Within vdW-DF2, Hf5Cd4Al (space group P4/mmm) (+1.5% biaxial (001) strain at constant perpendicular cell length) is found to have a density of states within about 0.2 eV of the Fermi energy of 0.937 states/eV per atom. Within DFT-PBEsol, Mg2Lu2Pt3 (space group R-3m) is found to have a V/N of 19.6 Å^3/atom. Cd2PbS3 (space group P-3m1) was studied in DFT-r2SCAN, where its average electron effective mass equals 0.24 mₑ. Fe7Sn (space group I4/mmm) (on the lattice of Fe7Ge) was studied in DFT-HSE06, where its calculated E_g equals 0.00 eV. DyInCu3Au (space group R3m) was studied in GAM (remark: doubtful), where its density of states within about 0.2 eV of the Fermi energy equals 1.989 states/eV per atom. Within SCAN+rVV10, Hf4Mo3 (space group R-3m) is found to have a calculated E_g of 0.00 eV. Within PET-MAD-S 1.6 (machine-learned potential), ordered Ta0.5Nb0.5N (space group Imm2) (biaxial ε_∥ = +2.4%, (001) plane) is found to have a V/N of 11.2 Å^3/atom. Within DFT-HSE06, Cu2HgSiSeS2Te (space group Cm) is found to have a formation energy per atom of -0.40 eV per atom. Within DFT-PBEsol, A-La2O3 (biaxial ε_∥ = -1%, (11-20) plane) is found to have a unit-cell parameter a of 3.885 Å, a c-axis lattice parameter of 5.976 Å, a density of 6.856 g/cc, a ⟨d_NN⟩ of 2.407 Å, a d_min(O–first shell) of 2.345 Å and a d_max from O to its first coordination shell of 2.702 Å. Measurements on unstrained La2O3 (P-3m1) find a density of 6500 kg/m³. Measurements on unstrained La2O3 (hexagonal, P-3m1) find a = 3.94, c = 6.13 Å. Cu3Ni (space group P4/mmm) was studied in AM05, where its density of states within about 0.2 eV of the Fermi energy equals 0.578 states/eV per atom and its mean carrier speed at the Fermi energy equals 4.843 10⁵ m/s. Within DFT-r2SCAN, CaGa4O7 (space group C2/c) (uniaxial strain ε = +0.8% along [100]) is found to have an elastic strain energy of 0.249 meV atom⁻¹ and a uniaxial stress (tension positive) of 0.845 GPa. Within DFT (LDA), L12 Fe3Ge (uniaxial strain ε = -1% along [001]) is found to have a V/N of 11.1 Å^3/atom. In the lab, unstrained Fe3Ge (P63/mmc) shows a volume of 12.21 Å³/atom (diffraction).